DFT results

compound & space group & method & remark & result & observed \\
\hline
CuH & P63mc & B3LYP & - & cell length a 2.907 angstrom; c-axis lattice parameter 4.677 angstrom & a = 2.899, c = 4.623 Å (wurtzite) \\
KInS$_2$ & C2/c & r2SCAN+rVV10 & - & cell length a 10.991 angstrom; unit-cell edge length b 10.990 angstrom; c-axis lattice parameter 14.999 angstrom; angle between the a and c axes 101.72 ° & - \\
Ba$_6$BiB$_3$S$_{12}$ & P2$_1$/c & RPBE & it relaxed far from the starting structure & cell length a 13.361 angstrom; unit-cell edge length b 21.610 angstrom; c-axis lattice parameter 8.811 angstrom; angle between the a and c axes 102.69 ° & - \\
Pt2Si & I4/mmm & r2SCAN0 & - & cell length a 3.932 angstrom; c-axis lattice parameter 5.858 angstrom & a = 3.948, c = 5.963 Å (diffraction) \\